First-principles data

GLLB-SC run on Sr2SnS4 (Ama2), +1% uniaxial strain along [100] finished: calculated band-gap energy = 4.59 eV
GGA-PBEsol run on ZrCo2 (Fd-3m) finished: cell volume per atom = 13.1 Å³ per atom; vs experimental value: volume = 13.89 Å³/atom (diffraction)